First-principles data

According to PBE, stishovite (SiO<sub>2</sub>) (space group P4<sub>2</sub>/mnm, tetragonal) has a calculated smallest valence-to-conduction band gap at the same k-point of 5.013 eV. In experiments on it, the optical gap is 8.75 eV (single crystal, 290 K, optical absorption threshold).
According to HSE06+D3(BJ), LiBiCl<sub>6</sub> (space group R-3, rhombohedral) (+2% axial strain in the [0001] direction) has a calculated smallest valence-to-conduction band gap at the same k-point of 1.831 eV.
According to optB88-vdW, Ni<sub>3</sub>SO<sub>6</sub> (space group R3, rhombohedral) (FM) has a calculated E<sub>g</sub> of 0.40 eV.
At the HSE03 level, CuV<sub>2</sub>Se<sub>4</sub> (space group Fd-3m, cubic) (remark: not the ground state) shows a calculated E<sub>g</sub> of 0.00 eV.
At the PBEsol level, SnGePb<sub>3</sub> (space group Cm, monoclinic) shows a formation energy from the elements of 0.23 eV per atom.
At the PBE+D3(BJ) level, As<sub>2</sub>Sb<sub>2</sub>S<sub>3</sub>Te<sub>3</sub> (space group C2/m, monoclinic) shows a bulk modulus B of 38 GPa.
According to non-SCC DFTB (tight binding), C<sub>2</sub>Si (space group P3m1, trigonal) (under biaxial strain of -1.2% in the (0001) plane) (remark: without LO-TO splitting) has an ω<sub>max</sub>(Γ) of 1150 cm-1.
According to WC, Ca<sub>4</sub>ZnO<sub>5</sub> (space group I4/mmm, tetragonal) (-0.8% axial strain in the [001] direction) has a calculated smallest valence-to-conduction band gap at the same k-point of 2.703 eV.
According to PBEsol, CuGaW<sub>2</sub>O<sub>8</sub> (space group C2/c, monoclinic) (remark: doubtful) has an electron band mass of 1.88 m_0.
According to PET-MAD-S 1.6 (machine-learned potential), Ga<sub>2</sub>BP<sub>3</sub> (space group Imm2, orthorhombic) has a Debye temperature from elastic constants of 544.6 K.
At the LDA level, WMoSi4 (space group Cmmm) (-1.5% biaxial strain in the (100) plane) shows a N(E) within ~0.2 eV of E<sub>F</sub> of 0.076 states/eV per atom, a strain energy of 11.64 meV/atom and a mean in-plane stress σ<sub>∥</sub> (positive = tensile) of -9.800 GPa.
According to PBEsol+U, cubic PrO<sub>2</sub> (at 12 gigapascals) has a N(E) within ~0.2 eV of E<sub>F</sub> of 1.126 states/eV per atom, a mean Fermi speed of 1.326 10⁵ m/s, a spin polarization near the Fermi level of 100 % and a maximum atom-resolved spin moment of 1.421 μ_B. Experimentally, PrO2 (Fm-3m) at ambient pressure has an ordered moment of 0.6 μB (for Pr, low temperature, approximate value).
At the MACE-MPA-0 (machine-learned potential) level, Cu3Au3Sn2 (space group P-6m2) shows an average volume per atom of 17.5 Å3/atom.
At the PBEsol level, La<sub>2</sub>ScAlO<sub>6</sub> (space group R-3, rhombohedral) (+1% axial strain in the [1-100] direction) shows a directional harmonic mean hole mass ⟨1/m<sub>h</sub>*⟩⁻¹ of 1.361 m_0, a strain energy of -0.558 meV/atom and a uniaxial tensile stress (negative in compression) of 2.232 GPa.
At the PBE level, BAlAs<sub>2</sub> (space group P-4m2, tetragonal) shows an elastic stiffness c33 of 178.7 GPa and an elastic stiffness c44 of 72.23 GPa.
At the PBEsol level, CuSe (space group P4<sub>2</sub>/mmc, tetragonal) (remark: without LO-TO splitting) shows an ω<sub>max</sub>(Γ) of 254 cm-1. Experimentally, CuSe (hexagonal CuSe, P63/mmc) has a highest zone-centre phonon of 262 cm⁻¹ (powder, micro-Raman spectroscopy).